- (1 0 1)-oriented RhPb2 surface (space group I4/mcm), 6.6 Å thick film: GGA-PBE E_vac − E_F 3.95 eV
- (1 1 0)-oriented tetragonal SrSi2 surface, 10.9 Å thick film: r²SCAN E_vac − E_F 3.34 eV
- (1 1 0)-oriented PtNiSi2 surface (space group P4mm), 9.2 Å thick film: GGA-PBE E_vac − E_F 4.87 eV
- In, (001) film, about 14 Å thick: GGA-PBE E_vac − E_F 3.86 eV
- (1 0 0)-oriented Ti2GeSi3 surface (space group C2), 4.2 Å thick film: GGA-PBE E_vac − E_F 4.25 eV
- (0 1 0)-oriented Ni2GeSi surface (space group Pmc21), 11.2 Å thick film: DFT-LDA E_vac − E_F 4.68 eV
- (0 1 0)-oriented cementite-type Pd3P surface, 3.7 Å thick film: GGA-PBEsol E_vac − E_F 4.68 eV
- (0 1 0)-oriented Ca2PtZn surface (space group Amm2), 6.3 Å thick film: GGA-PBE E_vac − E_F 3.31 eV
- (0 0 1)-oriented FeSi-type CrSi surface, 4.5 Å thick film: GGA-PBEsol (remark: doubtful) E_vac − E_F 4.66 eV [lab value: CrSi (P213): work function 3.47 eV (298 K)]
- (0 1 0)-oriented C54-TiSi2 surface, 10.3 Å thick film: AM05 E_vac − E_F 4.41 eV [lab value: TiSi2 (Fddd): work function 4.53 eV (photoemission in ultrahigh vacuum)]
- (11-20)-oriented Si3CGe2 surface (space group P3m1), 5.5 Å thick film: AM05 E_vac − E_F 4.65 eV
- (0 1 0)-oriented Zr4CN3 surface (space group C2/m), 8.1 Å thick film: rVV10 E_vac − E_F 3.25 eV